According to HSE, Ba2AgCuAs2 [P-6m2] has a volume of 27 A^3/atom.

According to AM05, SeTe3Zn4 [Amm2] has a direction-averaged hole mass m_h (harmonic mean) of 0.190 m0.

At the HSE level, H4KPt2Rb3 [P-4m2] (-2.4% [100] uniaxial strain, lateral dimensions fixed) shows a theoretical E_g of 2.8 eV.

According to TM, Cd4S3Te [Pm] has a volume of 27 A^3/atom.

At the HSE level, ScIrZn2 [I4/mmm] shows a near-Fermi-level density of states (DOS, window half-width ≈ 0.2 eV) of 0.260 states/eV per atom and an avg. Fermi velocity v_F of 8.613 10⁵ m/s.

At the SevenNet-l3i5 (machine-learned potential) level, La3SnZn2 [P4/mmm] shows a volume of 28 A^3/atom.

According to GGA-PBEsol, AsGaIn3Sb3 [R3m] (lattice fixed to that of In3GaPSb3) (remark: without LO-TO splitting) has a top zone-centre optical mode of 214 1/cm.

According to rigid-ion Morse (force field), brookite O2Ti ([100]–[001] shear strain: +6.75%) has a lowest optical-branch frequency at the BZ center (negative for an imaginary mode) of 146.1 1/cm.

According to r²SCAN, MgScPdNi [F-43m] has a volume of 16 A^3/atom.

At the DFT-LDA level, N2NbZr [P4/mmm] ([110]–[001] shear strain: +1.12%) shows a near-Fermi-level density of states (DOS, window half-width ≈ 0.2 eV) of 0.438 states/eV per atom, an avg. Fermi velocity v_F of 8.459 10⁵ m/s, a strain energy of 0.394 meV/atom and a shearing stress of 1.135 GPa.

According to GGA-PBEsol, As2Ba3Br3PSr3 [Cm] has a polycrystalline transverse sound velocity of 1.954 km/s and a Θ_D (elastic) of 199.5 K.

According to DFT-LDA, As4Mg2PbSi [I-4] has a formation energy of -0.2 eV/atom.

According to r²SCAN, HgMgSe2 [I-42d] (-1% strain applied along the [001] axis) has a strain energy of 0.214 meV/atom and an axial stress under uniaxial loading (tensile positive) of -0.245 GPa.

At the GGA-PBEsol level, As2BaCu [R-3m] (lattice fixed to that of BaRhAs2) shows a near-Fermi-level density of states (DOS, window half-width ≈ 0.2 eV) of 0.551 states/eV per atom, an avg. Fermi velocity v_F of 5.252 10⁵ m/s, a polarization-averaged intraband plasma energy of 4.917 eV, an unscreened plasma energy in the basal plane of 5.524 eV, an intraband plasma energy for polarisation parallel to the c axis of 3.393 eV and a ρ_0λ averaged over transport directions of 13.18 10⁻¹⁶ Ω m².

At the GGA-PBEsol level, V3Ag [Pm-3n] shows a formation energy of 0.3 eV/atom.

At the HSE level, CaFe2NSi2 [I4/mmm] shows a theoretical E_g of 0.0 eV.

According to r2SCAN+D3(BJ), K2O6Rb2SSe [P3m1] (remark: doubtful: the cell and its end members may not have kept one structure) has an energy relative to the composition-weighted average of K4SeSO6 and Rb4SeSO6 in their P3m1 forms of -2.959 meV/atom.

At the PBEsol+DMFT level, L11 PdPt shows a largest persistent d-electron local moment in the paramagnet of 0.096 μ_B, a largest instantaneous d-electron local moment of 0.742 μ_B and a quasiparticle mass renormalization of 1.085.

According to r2SCAN+D3(BJ)-ATM+SOC, wurtzite InAs [P63mc] (-1% uniaxial strain along [11-20]) has a volume of 28 A^3/atom. Experiment gives unstrained InAs (F-43m) a volume of 27.79 Å³/atom (diffraction).

At the PBEsol+DMFT level, Al7Co [P2/m] shows a largest persistent d-electron local moment in the paramagnet of 0.177 μ_B, a largest instantaneous d-electron local moment of 1.380 μ_B and a quasiparticle mass renormalization of 1.152.

At the r²SCAN level, AlCa3In2 [Cmmm] shows a formation energy of -0.4 eV/atom.

At the DFT-LDA level, F6HgNaRb [P312] (remark: doubtful: a missing or small moment may come from starting with too little spin, or none) shows a formation energy of -2.0 eV/atom.

At the GFN1-xTB (tight binding) level, C4Si3Ti [R3m] (under 4 GPa) shows a theoretical E_g of 0.7 eV.

At the r²SCAN level, AsTe2Y3 [P-3m1] (under biaxial strain of +1.5% in the (0001) plane, other dimensions fixed) shows an avg. NN distance r_NN of 3.000 angstrom, a d_min(As–first shell) of 2.902 angstrom and a first-shell As bond distance (max.) of 2.902 angstrom.

At the GGA-PBEsol level, Sc2AsSe [R-3m] shows a volume of 20 A^3/atom.

According to r²SCAN, C3HfZr2 [P3m1] ((0001) plane strained biaxially by -1.6%) has a volume of 16 A^3/atom.

According to HSE03+SOC, Ti2MoRu [P4/mmm] has a theoretical E_g of 0.0 eV.

According to PET-OMat-S (machine-learned potential), AlAsGaSb [P3m1] (under biaxial strain of -3.6% in the (0001) plane, other dimensions fixed) has a strain energy of 32.23 meV/atom and a half-trace of the in-plane stress tensor (compression negative) of -5.808 GPa.

According to r²SCAN, AlHfSe [P4/nmm] has a formation energy of -0.9 eV/atom.

At the DD-r2SCANH level, Ba2CaO3 [C2/c] shows a theoretical E_g of 5.7 eV.

At the MS-B86bl level, PdF4 [Fdd2] (remark: doubtful: it relaxed to a cell whose proportions differ from the given one's by over 8%) shows a volume of 14 A^3/atom. In the lab, it shows a volume of 12.57 Å³/atom (diffraction).

According to r2SCAN+D3(BJ), CHfN3Ti3 [I4mm] has a volume of 10 A^3/atom.